DFT results

Crystal  Symmetry  Case  Theory  Result  observed
monoclinic VSnNbS6  #8  -  PBEsol+DMFT  largest long-lived d-shell local moment in the paramagnetic state 1.502 Bohr magnetons; largest instantaneous d-shell moment m_inst 2.169 Bohr magnetons  -
orthorhombic VAu2  #63  +2.4% isotropic strain within the (010) plane  r²SCAN  cell volume per atom 17.2 A^3/atom  unstrained VAu2 (Cmcm): volume = 15.93 Å³/atom (diffraction)